At the LAK level, MnFe2PdNi8 (P4mm) shows a calculated band gap of 0.00 eV.

At the PBEsol level, Ba2CaTi3O9 (Cmm2) (remark: doubtful) shows a hole mass (harmonic mean over directions) of 1.210 m_e.

According to vdW-DF-cx, Zn2Cd3Sn3O8 (P4mm) (under 4 GPa pressure) has a calculated band gap of 0.00 eV.

According to revPBE, RuSi2 (Fm-3m) has a lowest optical phonon at the zone centre (negative if imaginary) of 242.5 cm⁻¹.

At the PBE level, WAl2NbCo8 (P3m1) (remark: doubtful: it includes the strain energy of another functional's geometry) shows an energy of formation of -0.15 eV per atom.

According to optB88-vdW, WMo (Ama2) (+3.6% isotropic strain within the (010) plane) has a density of states within about 0.2 eV of the Fermi level of 0.557 states/eV per atom.

At the PBEsol level, TaNbC2 (P4/mmm) (+0.75% isotropic strain within the (110) plane) shows a strain normal to the (110) plane of -0.240 %.

In the lab, Rb (Im-3m) shows a bulk modulus of 2.6 GPa (cubic, 298 K). According to PBE, body-centered cubic Rb has a bulk modulus of 3 GPa.

According to PET-OMat-S (machine-learned potential), ScGaN2 (Cm) has a volume of 13.1 Å³ per atom.

Experiment gives GaAs (F-43m) a Knoop hardness of 7.5 GPa (sphalerite, single crystal, 25 g load, varies with orientation), a longitudinal speed of sound of 5.24 km/s, a transverse speed of sound of 3.35 km/s (single crystal, 300 K, piezoelectrically active shear mode) and a Debye temperature of 344 K (zincblende, 300 K). According to PET-OMAD-S (machine-learned potential), zinc-blende GaAs (F-43m) has a Vickers hardness (empirical estimate) of 5.658 GPa, a longitudinal speed of sound in a polycrystal of 4.635 km/s, a transverse speed of sound in a polycrystal of 2.662 km/s and an elastic Debye temperature of 310.9 K.

At the LDA level, Pt5NiGe2Si2 (Cm) ((001) in-plane biaxial strain of -3%, no out-of-plane cell relaxation) (remark: doubtful) shows an energy relative to the unstrained cell of 42.31 meV/atom.

When Ni3Fe (Pm-3m) is measured, the saturation moment per atom is 1.183 μB (magnetic induction). At the PBE level, Ni3Fe (I4/mmm) shows a net moment of 1.17 μB per atom.

In the lab, LaLuO3 (Pnma) shows an optical gap of 5.6 eV (at an unstated temperature, on a single crystal). At the HSE06 level, LaLuO3 (P3m1) shows a calculated smallest direct gap of 6.115 eV.

According to r2SCAN, ScAlBN3 (P3m1) (remark: without LO-TO splitting) has a top optical phonon of 1055 cm⁻¹.

Experiment gives Ba3Zn2As4 (C2/m) a volume of 28.08 Å³/atom (296 K, diffraction). At the PBE level, Ba3Zn2As4 (C2/m) shows a volume of 28.9 Å³ per atom.

According to PBE, In2AlAs3 (P3m1) (uniaxial strain ∥ [11-20]: -2.4%) has a volume of 27.3 Å³ per atom.

According to PBE, LaMnAl4 (Pmma) has a lattice constant a of 7.801 Å, a lattice constant b of 4.111 Å and a lattice constant c of 7.060 Å.

At the SevenNet-l3i5 (machine-learned potential) level, ZrTi3O8 (Cm) shows a volume of 12.6 Å³ per atom.

According to PBE, Fe2Co3Ni2 (I4mm) (+1.2% uniaxial strain along [110]) has a volume of 11.2 Å³ per atom.

At the WC level, AuAg2AsS4 (P-42m) shows a volume of 22.4 Å³ per atom.

When TiO2 (anatase, I41/amd) is measured, the band gap is 3.23 eV. At the GW (G0W0 from PBEsol) level, baddeleyite-type TiO2 (P21/c) shows a calculated band gap of 3.70 eV.

According to WC, Co2NiAl4 (Cm) (remark: doubtful: it includes the strain energy of another functional's geometry) has an energy of formation of -0.45 eV per atom.

According to optB88-vdW, costibite CoSbS (Pmn21) (-1% isotropic strain within the (100) plane) has an energy relative to the unstrained cell of 2.607 meV/atom and a mean in-plane stress, positive in tension of -2.408 GPa.

According to LDA, SiGe7 (P-43m) (remark: doubtful: it includes the strain energy of another functional's geometry) has an energy of formation of 0.04 eV per atom.

In experiments on ZnO (P63mc), the electronic permittivity is 3.72 (wurtzite, low temperature) and the refractive index is 2 (zincite). At the PBE level, wurtzite ZnO (P63mc) (remark: doubtful) shows a mean electronic relative permittivity of 5.740 and a long-wavelength refractive index (mean over directions) of 2.396.

At the LDA level, W3MoO12 (P4/mmm) (remark: doubtful: the gap is so narrow that the bands may be inverted) shows a hole mass (harmonic mean over directions) of 1.742 m_e.

Experimentally, Ba2CaMoO6 (Fm-3m) has a highest zone-centre phonon of 802 cm⁻¹ (powder, Raman). At the PBE+U level, Ba2CaMoO6 (Fm-3m) (remark: without LO-TO splitting) shows a top optical phonon of 766 cm⁻¹.

At the PBEsol level, ZnNb2Se6 (P42/mnm) (under 2 GPa pressure) shows a volume of 22.7 Å³ per atom.

At the SevenNet-l3i5 (machine-learned potential) level, Cu2Te (Cmcm) shows a volume of 21.3 Å³ per atom.

According to PBE, an ultrathin sheet of Zr2VWSe8 (remark: not the ground state) has a density of states within about 0.2 eV of the Fermi level of 0.565 states/eV per atom and a spin polarisation near the Fermi level of 38.33 %.

According to PBEsol, HfTi2NbN4 (P2/m) (under 12 GPa pressure) has a lattice constant a of 5.230 Å, a lattice constant b of 3.017 Å, a lattice constant c of 5.246 Å, a density of 8.997 g/cm³, a mean distance to the nearest neighbour of 2.117 Å and a shortest distance from Ti to its first shell of neighbours of 2.095 Å.

At the GFN1-xTB (tight binding) level, Ga6P3As2Sb (Cm) shows a volume of 23.9 Å³ per atom.